[r2SCAN+rVV10] tetragonal Be2SeTe (I-42d, tetragonal): bulk modulus = 70 GPa
[r2SCAN+rVV10] Zn2AsI (Pna21): bulk modulus = 41 GPa
[r2SCAN+rVV10] monoclinic GeO6PbTi (P21/c, monoclinic): bulk modulus = 196 GPa
[LDA] rhombohedral C2HfNb2 (R-3m, rhombohedral): bulk modulus = 245 GPa
[r2SCAN] Sr3Ir2O7 (P2/c): bulk modulus = 153 GPa; vs expt.: Sr3Ir2O7 (I4/mmm): bulk modulus = 157 GPa (298 K, synchrotron powder XRD in diamond anvil cell)
[r2SCAN+rVV10] trigonal In3Se4 (P-3m1, trigonal): bulk modulus = 43 GPa
[r2SCAN+U+rVV10] orthorhombic NiSeO4 (nickel selenate) (Cmcm, orthorhombic): bulk modulus = 89 GPa
[r2SCAN+rVV10] trigonal C3GaLi2 (P-3m1, trigonal): bulk modulus = 85 GPa